Ta₂V₂CN₃ (P3m1), with the lattice vectors of Ta₂Nb₂CN₃ / optB88-vdW / near-Fermi-level density of states (DOS, window half-width ≈ 0.2 eV): 0.470 states/eV per atom
AuGaH₄ (Cmmm) / PBE / near-Fermi-level density of states (DOS, window half-width ≈ 0.2 eV): 0.009 states/eV per atom
Ni3Cu3Sn2 (Amm2) / PBE / mean atomic volume: 13.7 Å³/atom
delafossite copper tantalum nitride, +2.4% (0001) biaxial strain / r2SCAN / strain along the (0001) plane normal: -1.225 %
Ga4AlN5 (I-4m2), +1.5% biaxial strain in the (100) plane / GFN1-xTB (tight binding) / mean atomic volume: 13.1 Å³/atom
BiNb₂Ge₂Sb (P4mm), +1.6% (100) biaxial strain / PW91 / near-Fermi-level density of states (DOS, window half-width ≈ 0.2 eV): 0.302 states/eV per atom
Ba₂SiN₂Cl₂ (C2/m), with the lattice vectors of Sr₂SiN₂Cl₂ / PBE / calculated band gap Eg: 2.93 eV
SrBaZr₂O₆ (Amm2) / vdW-DF-cx (remark: doubtful; without LO-TO splitting) / highest-frequency Γ mode without LO–TO splitting: 763 cm⁻¹
Ba₂ZrTiO₆ (P4/mmm), uniaxial [001] strain of +1% / PBEsol (remark: doubtful) / hole eff. mass (directional harmonic avg.): 1.171 mₑ
Li₆CSe (P6̄m2), under 6 GPa / PBEsol / near-Fermi-level density of states (DOS, window half-width ≈ 0.2 eV): 0.106 states/eV per atom
SnGeO₄ (Pnc2) / LAK / calculated band gap Eg: 2.21 eV
Cd₄SeTe₃ (Pmm2) / LDA / bulk modulus: 48 GPa
2H-gallium arsenide / PBE / G_Hill: 39.86 GPa / VRH-averaged elastic modulus E: 97.83 GPa / energy difference ΔE with respect to the zincblende phase: 12.91 meV atom⁻¹; vs measured: GaAs (F-43m): shear modulus = 46.6 GPa, Young's modulus = 116 GPa
MnCoPt3Ni3 (P-4m2), -1.5% biaxial strain in the (001) plane / PBEsol / net spin moment: 0.01 μ_B/atom
TiTa₅C₆ (P3̄m1) / PET-OMAD-S (machine-learned potential) (remark: without LO-TO splitting) / highest-frequency Γ mode without LO–TO splitting: 701 cm⁻¹
Ti4TaGa4Al (C2/m), +2% uniaxial strain along [001] / PBE / near-Fermi-level density of states (DOS, window half-width ≈ 0.2 eV): 0.678 states/eV per atom / strain energy: 2.663 meV atom⁻¹ / uniaxial stress (+ tensile, − compressive): 2.892 GPa